r2SCAN50 predicts that Cd1 H6 Mg1 Sr1 (P312) has a calculated energy band gap of 5.64 eV.
HSE06 hybrid DFT predicts that Nb2 S6 Sn1 (P-3m1) has a calculated energy band gap of 0.00 eV.
r2SCAN meta-GGA predicts that Pb3S2Te (P-3m1) (remark: without LO-TO splitting) has a highest Γ-point phonon frequency of 222 cm^-1.
GW (G₀W₀@HSE06) predicts that Na2PbCdCl6 (R3) (+1.5% uniaxial strain along [1-100]) has a calculated minimum direct band gap of 6.117 eV.
TM predicts that L10 CoPt (P4/mmm) (-1% uniaxial strain along [001]) has a net spin moment of 1.13 Bohr magnetons per atom. In the lab, unstrained CoPt (P4/mmm) shows a net moment of 1.2 μB/atom.
r2SCAN meta-GGA predicts that silver oxide (Ag2O) (Pnma) has a density of states within about 0.4 eV of the Fermi energy of 0.210 states/eV per atom.
DFT (PBEsol) gives Al2 Cu1 Ni1 Pt1 (Cm) a V/N of 14.3 Å^3/atom.
SOGGA gives TiHfGa6 (P4/mmm) a formation energy per atom of -0.43 eV per atom.
PET-MAD-S 1.6 (machine-learned potential) predicts that Al3 Ni2 (Immm) (+2% biaxial strain in the (100) plane, other dimensions held) has a lowest zone-center optical phonon frequency (negative if imaginary) of 82.44 cm^-1.
r2SCAN meta-GGA predicts that Ni5 Sn1 (Cmmm) has a V/N of 11.8 Å^3/atom.
HSE12s gives Cu1 Ga2 La1 (R-3m) (remark: without LO-TO splitting) a highest Γ-point phonon frequency of 199 cm^-1.
DFT (PBEsol) predicts that Cs1 Li1 Na1 S4 Ta1 (I-4) (at 1 GPa) (remark: without LO-TO splitting) has a highest Γ-point phonon frequency of 434 cm^-1.
mBEEF gives C1 Hf4 N1 (Cmmm) a density of states within about 0.2 eV of the Fermi energy of 0.456 states/eV per atom.
AM05 predicts that Mg1 Mn4 Sn1 (F-43m) has a density of states within about 0.4 eV of the Fermi energy of 1.409 states/eV per atom.
HSE12s gives As1 B3 In2 P4 (R3m) a V/N of 16.4 Å^3/atom.
PET-OMat-S (machine-learned potential) predicts that Mg1 S6 Se1 Zn6 (R3m) has a formation energy per atom of -0.88 eV per atom.